Simulation summary

Within DFT-PBEsol, Dy2CuGa (space group P4/mmm) (-0.75% uniaxial strain along [001]) (remark: not the ground state) is found to have an average volume per atom of 21.0 Å³ per atom.

tetragonal CoCrMn14 (space group P4/mmm, No. 123) (under an applied pressure of 4 GPa) was studied in DFT-PBEsol, where its average volume per atom equals 10.2 Å³ per atom.

rhombohedral Zn2HgSn2Se5 (space group R3m, No. 160) was studied in DFT (r2SCAN), where its average volume per atom equals 29.3 Å³ per atom.

Within SevenNet-l3i5 (machine-learned potential), monoclinic strontium superoxide (space group C2/c, No. 15) is found to have an average volume per atom of 12.8 Å³ per atom.

monoclinic Hf2CN (space group C2/m, No. 12) (under an applied pressure of 1.5 GPa) was studied in PET-OMat-S (machine-learned potential), where its average volume per atom equals 12.0 Å³ per atom.

Within AM05, tetragonal Rb2SBr4 (space group I4/mmm, No. 139) is found to have an average volume per atom of 39.3 Å³ per atom.

Within PET-OMat-S (machine-learned potential), monoclinic Zn2Hg4CdMgTe8 (space group Cm, No. 8) is found to have an average volume per atom of 34.7 Å³ per atom.

Within DFT-PBEsol, rock salt mercury(II) telluride (under an applied pressure of 4 GPa) is found to have an average volume per atom of 25.6 Å³ per atom. In experiments on HgTe (F-43m) at ambient pressure, the volume is 33.85 Å³/atom (diffraction).

cubic calcium scandium oxide (space group Fd-3m, No. 227) was studied in CAM-B3LYP, where its average volume per atom equals 13.3 Å³ per atom. Experimentally, CaSc2O4 (Pnma) has a volume of 12.20 Å³/atom (diffraction).

orthorhombic Al2Cu2IrAg (space group Fmm2, No. 42) was studied in hybrid DFT (HSE06), where its average volume per atom equals 15.0 Å³ per atom.

Within DFT (r2SCAN), CuAgCdGeSe2Te2 (space group P1) (-1% uniaxial strain along [010]) is found to have an average volume per atom of 27.3 Å³ per atom.

Within MACE-MPA-0 (machine-learned potential), orthorhombic GaNiMgO4 (space group Imma, No. 74) (-0.5% biaxial strain parallel to (100)) is found to have an average volume per atom of 10.2 Å³ per atom.

Within PET-OMat-S (machine-learned potential), hexagonal vanadium diboride (-2.4% biaxial strain parallel to (0001)) is found to have an average volume per atom of 7.6 Å³ per atom. In the lab, unstrained VB2 (P6/mmm) shows a volume of 7.93 Å³/atom (295 K, diffraction).

tetragonal Al5NiTi4 (space group P4/mmm, No. 123) was studied in r²SCAN+rVV10, where its average volume per atom equals 15.1 Å³ per atom.

Within MS-B86bl, LaRu3B2 (space group P6/mmm) is found to have an average volume per atom of 13.5 Å³ per atom. Experiment gives it a volume of 13.63 Å³/atom (diffraction).

monoclinic Zr3HfS8 (space group C2/m, No. 12) was studied in PET-OMat-S+D3(BJ) (machine-learned potential), where its average volume per atom equals 21.7 Å³ per atom.